DFT results

| Compound | Space group | System | Functional | Remark | Result | experiment |
|---|---|---|---|---|---|---|
| Sr2Ru2NiIrAs4 | C222 | (010) in-plane biaxial strain of -3.6%, no out-of-plane cell relaxation | r2SCAN+SOC | - | electronic DOS in a window of about ±0.2 eV centered on the Fermi energy 0.438 states/eV per atom; total energy per atom referenced to zero strain 41.01 meV per atom; mean in-plane stress σ∥ (positive = tensile) -10.25 GPa | - |
| HgS | Pmmn | - | N12 | - | V/N 28.4 Å3/atom | HgS (F-43m): volume = 25.05 Å³/atom (diffraction) |
| ScAlGe | I4/mmm | - | SG4 | - | formation energy from the elements -0.66 eV per atom | - |
| ordered Na0.5Li0.5BeSb | P-3m1 | - | PBEsol | - | elastic tensor component C13 13.23 GPa; elastic tensor component C33 45.55 GPa; elastic tensor component C44 12.42 GPa; VRH Poisson's ratio 0.239; vL (polycrystal) 4.147 km s⁻¹; transverse sound velocity vt of the polycrystalline aggregate 2.429 km s⁻¹ | - |
| ordered AlP0.25As0.75 | Pmm2 | - | AM05 | - | electron effective mass 0.30 m_e | - |
| NiAl2 | Fm-3m | - | OFR2 | - | formation energy from the elements -0.46 eV per atom | - |
| ordered Ba1.5Sr0.5MgP2 | Cm | - | PBEsol | - | harmonic mean of the directional hole effective masses 0.529 m_e; Hill shear modulus 26.26 GPa; polycrystalline Young's modulus (Hill) 65.42 GPa; frequency of the highest optical mode at Γ in the computed cell 306.6 cm^-1; energy relative to the composition-weighted average of Ba2MgP2 and Sr2MgP2 in their Cmc21 forms -6.386 meV per atom; VRH Poisson's ratio 0.246 | - |
| Ta2Ir | I4/mmm | lattice fixed to that of Zr2Ir | PBEsol | without LO-TO splitting | top zone-centre optical mode 125 cm^-1 | - |
| BaMoO4 | Cmcm | - | r²SCAN | - | θD from the mean sound velocity 222.7 K | BaMoO4 (I41/a): Debye temperature = 295 K (calorimetric, relaxation calorimetry at very low temperatures) |
| RbNaMg2Bi2 | P4mm | - | PBEsol+D3(BJ) | - | formation energy from the elements -0.46 eV per atom | - |
| ordered Cd0.25Zn0.75Se0.75Te0.25 | P3m1 | +1.5% strain applied along the [11-20] axis | PBEsol | - | lowest Γ-point phonon frequency excluding acoustic modes (imaginary reported as negative) 26.73 cm^-1 | - |
| infinite-layer CaCuO2 | - | -1% strain applied along the [100] axis | r²SCAN | without LO-TO splitting | top zone-centre optical mode 634 cm^-1 | CaCuO2 (infinite-layer, P4/mmm): highest zone-centre phonon = 573 cm⁻¹ (film, 300 K, infrared reflectivity) |
| ordered Ba1.5Sr0.5AuO2I | Cm | - | HSE06 | doubtful: it includes the strain energy of another functional's geometry | energy relative to the composition-weighted average of Ba2AuO2I and Sr2AuO2I in their R-3m forms 5.346 meV per atom | - |
| In2Ga3AlP2As4 | P1 | - | rSCAN | doubtful: it includes the strain energy of another functional's geometry | formation energy from the elements -0.45 eV per atom | - |
| Sr3OTe2 | P-3m1 | - | HSE06 | - | formation energy from the elements -1.98 eV per atom | - |
| orthorhombic AgAlO2 | - | +4.5% strain applied along the [001] axis | mBEEF | - | total energy per atom referenced to zero strain 10.49 meV per atom; applied uniaxial stress (σ > 0 for tension) 6.025 GPa | - |